Compound & Symmetry & Case & measured & Method & Remark & Result \\
\hline
CdSiBi2 & P-4m2 & - & - & GGA-PBE & - & volume 29.0 Å³/atom \\
ordered Sr0.5Ca0.5O & R-3m & - & - & DFT-LDA & - & lowest optical phonon at the zone centre (negative if imaginary) 146.4 cm⁻¹; mean electronic relative permittivity 3.915; long-wavelength refractive index (mean over directions) 1.979; birefringence (extraordinary less ordinary index) 0.002 \\
Hg4Te2SeS & Cm & - & - & GGA-PBEsol & - & mean distance from the Hg site to its first shell of neighbours 3.620 Å \\
ScY3O6 & R-3 & - & - & TPSS & doubtful: it includes the strain energy of another functional's geometry & energy relative to the P3m1 structure -96.48 meV/atom \\
Sn2TiZrTe8 & P2/m & - & - & r2SCAN+rVV10 & - & density of states within about 0.4 eV of the Fermi level 0.472 states/eV per atom \\
Re3WSTe7 & Pm & - & - & DFT-LDA & doubtful: it includes the strain energy of another functional's geometry & formation energy -0.07 eV/atom \\
NiPdSi & F-43m & - & - & r²SCAN & - & density of states within about 0.2 eV of the Fermi level 0.585 states/eV per atom; mean Fermi velocity 6.970 10⁵ m/s \\
scandium orthotantalate & Cmc2_1 & - & - & DFT-LDA & doubtful: it includes the strain energy of another functional's geometry & formation energy -3.42 eV/atom \\
Ni3CoSi8 & Pm-3m & -1.5% (001) biaxial strain & - & MACE-MPA-0 (machine-learned potential) & - & volume 13.1 Å³/atom \\
HgCd2Se3 & I-4m2 & - & - & PET-OMAD-S (machine-learned potential) & - & formation energy -0.44 eV/atom \\
ordered Ta0.75Nb0.25Co2 & R3m & - & - & PET-OMat-S (machine-learned potential) & without LO-TO splitting & highest zone-center phonon 357 cm-1 \\
CuAuClI & Pmm2 & - & - & LDA+U & - & volume 24.4 Å³/atom \\
ordered WS1.5Se0.5 & - & 2D form, +1% in-plane uniaxial strain perpendicular to the shortest lattice vector & - & optB88-vdW & doubtful & ionization potential 5.56 eV \\
fluorite-type lutetium dihydride & Fm-3m & - & - & GGA-PBEsol & - & elastic constant C44 81.71 GPa; Drude plasma energy (mean over directions) 5.132 eV; resistivity times mean free path, ρλ (mean over directions) 13.74 10⁻¹⁶ Ω m²; Poisson's ratio (Hill average) 0.230; longitudinal speed of sound in a polycrystal 4.386 km/s; transverse speed of sound in a polycrystal 2.599 km/s \\
ordered AlP0.25As0.75 & Pmm2 & keeping the Ga4PAs3 lattice & - & GGA-PBEsol & - & bulk modulus 80 GPa \\
NbWV2O8 & Cmm2 & +1.2% biaxial strain in the (100) plane & - & GGA-PBEsol & - & density of states within about 0.4 eV of the Fermi level 0.426 states/eV per atom; spin polarisation near the Fermi level 14.43 %; largest spin moment on one atom 1.527 μB; energy relative to the unstrained cell 4.322 meV/atom; mean in-plane stress, positive in tension 5.809 GPa \\
LiGaBr4 & Cmmm & - & - & PBE+D3(BJ) & without LO-TO splitting & highest zone-center phonon 338 cm-1 \\
ordered Hg0.5Mg0.5Se & R3m & - & - & r²SCAN & - & formation energy -0.84 eV/atom \\
MoWS2Se2 & - & 2D form, biaxial strain ε∥ = +0.75% & - & SevenNet-l3i5+D3(BJ) (machine-learned potential) & - & energy relative to the unstrained cell 1.464 meV/atom; mean in-plane stress, positive in tension 1.034 N/m \\
LiLaSnP2 & Pmmm & - & - & GGA-PBEsol & doubtful: it includes the strain energy of another functional's geometry & formation energy -0.79 eV/atom \\
lanthanum lutetium oxide & P3m1 & - & - & DFT-LDA & - & electron effective mass 1.14 m_e \\
HgCdSSe & P3m1 & - & - & Stillinger-Weber (force field) & - & shear modulus (Hill average) 28.42 GPa; Young's modulus (Hill average) 73.17 GPa; elastic constant C11 96.49 GPa; elastic constant C12 38.15 GPa; elastic constant C13 35.96 GPa; elastic constant C33 103.4 GPa \\
gamma′-Ni3Al & Pm-3m & - & ordered moment = 0.075 μB (cubic Cu3Au type (L1_2), for Ni, magnetisation) & optB88-vdW & - & density of states within about 0.2 eV of the Fermi level 0.888 states/eV per atom; mean Fermi velocity 2.418 10⁵ m/s; spin polarisation near the Fermi level -39.40 %; largest spin moment on one atom 0.237 μB \\
GaB4As5 & Cm & - & - & r²SCAN & - & computed smallest direct gap 0.998 eV \\
NiWTi2Si4 & Pm & -1% (100) biaxial strain & - & GGA-PBEsol & - & density of states within about 0.2 eV of the Fermi level 0.478 states/eV per atom; energy relative to the unstrained cell 1.347 meV/atom; mean in-plane stress, positive in tension -1.643 GPa \\
sodium metagermanate & Cmc2_1 & +2.25% (001) biaxial strain & - & r2SCAN+D3(BJ) & - & hole mass (harmonic mean over directions) 3.346 m_e \\
galena (lead monosulfide) & Fm-3m & - & longitudinal speed of sound = 3450 m/s (300 K, ultrasonic pulse-echo), transverse speed of sound = 2.049 km/s (295 K, Voigt-Reuss-Hill average of measured elastic constants), Debye temperature = 229 K (rock salt, 300 K) & DFT-LDA & - & longitudinal speed of sound in a polycrystal 3.679 km/s; transverse speed of sound in a polycrystal 2.060 km/s; elastic Debye temperature 235.1 K \\
tantalum disulphide & - & 2D form, biaxial strain ε∥ = +1% & - & GGA-PBE & without LO-TO splitting & highest zone-center phonon 382 cm-1 \\
nickel sulphide & Fm-3m & -1% (001) biaxial strain & unstrained NiS (millerite, R3m): density = 5.5 g/cm³ (specific gravity) & GGA-PBEsol & - & density 6.058 g/cm³; mean distance to the nearest neighbour 2.305 Å; shortest distance from Ni to its first shell of neighbours 2.305 Å; longest distance from Ni to its first shell of neighbours 2.341 Å; strain normal to the (001) plane 0.579 % \\
anti-La2O3-type Mg3Sb2 & - & - & - & PBEsol0 & - & computed smallest direct gap 2.357 eV \\
Ba2MgCl4I2 & I4/mmm & at 1.5 GPa & - & GGA-PBE & - & computed smallest direct gap 3.562 eV \\
argentic oxide & P4_2/mmc & - & - & DFT-LDA & without LO-TO splitting & highest zone-center phonon 506 cm-1 \\